DFT results

At the PBE level, BaSrTi2O6 (BST50) [P4/mmm, #123] (uniaxial [001] strain of +1.6%) shows an energy relative to the unstrained structure of 2.248 meV per atom and a uniaxial stress σ (positive in tension) of 3.567 GPa. At the r2SCAN level, TiNb3O8 [Immm] shows a longest Ti–neighbour distance in the first coordination sphere of 1.993 Å. At the LDA level, MnPSe3 (manganese phosphorus triselenide) [R-3, #148] (external pressure of 4 GPa) shows a total magnetic moment per atom of 0.00 Bohr magnetons per atom. At the SevenNet-0 (machine-learned potential) level, Mn2IrNi [C2/m] shows a bulk modulus B of 343 GPa. According to PBEsol, Pd2BaP2 [I4/mmm, #139] (starting from the C2/m structure) (remark: doubtful) has a D(E) averaged from about 0.2 eV below to about 0.2 eV above E_F of 0.432 states/eV per atom. At the r2SCAN level, cubic potassium bismuthide (uniaxial [110] strain of +2%) shows a lowest q = 0 optical phonon frequency ν_opt (minus sign if imaginary) of 51.44 cm⁻¹. According to PBE+U, Fe2Li2B2O7 [P-31c, #163] has a mean atomic volume of 11.6 A^3/atom. According to PBE, Al4YPr [F-43m, #216] (biaxial ε_∥ = -2%, (001) plane) has a mean atomic volume of 20.3 A^3/atom. At the EAM (force field) level, CoFe3 [R-3m, #166] (uniaxial [11-20] strain of -0.5%) shows a mean atomic volume of 11.6 A^3/atom. At the PBE+D3(BJ) level, Cr2O3S3 [Cmm2] (on the lattice of Mo2O3S3) (remark: doubtful) shows a D(E) averaged from about 0.2 eV below to about 0.2 eV above E_F of 0.177 states/eV per atom. According to PET-OMAD-S (machine-learned potential), MgHg3S2Te2 [P3m1] has a mean atomic volume of 29.0 A^3/atom. According to MACE-MPA-0 (machine-learned potential), Na2Si2O5 (sodium disilicate) [Ccc2, #37] (biaxial ε_∥ = +1%, (001) plane) has a mean atomic volume of 14.4 A^3/atom. Measurements on unstrained Na2Si2O5 (P21/c) find a volume of 13.64 Å³/atom (diffraction).